DFT results

Sc2Rh4Pd2B (space group I4/mmm)
functional: MACE-MPA-0 (machine-learned potential)
remark: without LO-TO splitting
highest optical phonon frequency at Γ: 528 cm^-1

SiSSe (space group P2221)
functional: r2SCAN+D3(BJ)
energy relative to the Pmm2 ordering: -13.95 meV per atom

Co₂Sn₃ (space group P-3m1)
functional: DFT (LDA)
density of electronic states g(E) within roughly 0.2 eV on either side of the Fermi level: 0.483 states/eV per atom

Ga₂SeS (space group P-6m2)
functional: r2SCAN+D3(BJ)
remark: without LO-TO splitting
highest optical phonon frequency at Γ: 353 cm^-1
expt.: GaSe0.5S0.5 (alloy, layered hexagonal, P63/mmc): highest zone-centre phonon 340 cm⁻¹ (Raman spectroscopy)

HfTa₂SnSe₈ (space group P2/m)
functional: r2SCAN+rVV10
formation enthalpy: -0.94 eV per atom

CoO (space group F-43m), all spins aligned parallel
functional: DFT (r2SCAN)
calculated band gap: 0.32 eV

Cd4S3Te (space group Pm)
functional: Stillinger-Weber (force field)
Voigt–Reuss–Hill shear modulus: 33.66 GPa
Young's modulus (Voigt–Reuss–Hill average): 84.13 GPa
polycrystalline Poisson's ratio ν (Hill average): 0.250
polycrystalline longitudinal elastic wave velocity vl: 4.407 km/s
transverse wave speed cT in a polycrystalline solid: 2.545 km/s
Debye temperature ΘD from the average sound velocity: 280.8 K

Si (space group Ia-3)
functional: GFN1-xTB (tight binding)
remark: without LO-TO splitting
highest optical phonon frequency at Γ: 386 cm^-1
expt.: Si (Fd-3m): highest zone-centre phonon 520.9 cm⁻¹ (Raman)

CsAuHgTe₂ (space group Cmme)
functional: MGGAC
me*: 0.48 m₀

C₂₄H₁₆S₂ (space group P2₁/c), under an applied pressure of 1 GPa
functional: r2SCAN+D3(BJ)-ATM
me*: 1.93 m₀

Fe₂Rh₃Ge (space group P-3m1)
functional: SevenNet-l3i5 (machine-learned potential)
formation enthalpy: -0.29 eV per atom

Y₂ScInO₆ (space group R-3)
functional: DFT (LDA)
calculated smallest valence-to-conduction band gap at the same k-point: 4.327 eV

TiMoCo₄Ag₂ (space group P-4m2)
functional: MACE-MPA-0 (machine-learned potential)
Voigt–Reuss–Hill shear modulus: 55.54 GPa
Young's modulus (Voigt–Reuss–Hill average): 149.4 GPa
C11: 205.6 GPa
C12: 164.1 GPa
C13: 126.3 GPa
C33: 208.6 GPa

Bi₃SbS₃ (space group P2₁/m), (100) biaxial strain, ε = +2%
functional: PET-MAD-S 1.6 (machine-learned potential)
volume per atom: 31.7 Å3/atom

MgZnS₂ (space group P-4m2), (001) biaxial strain, ε = +1.5%
functional: evGW0@PBEsol
calculated smallest valence-to-conduction band gap at the same k-point: 4.117 eV

C₉H₁₁NS₃ (space group P1)
functional: r2SCAN+rVV10
me*: 2.85 m₀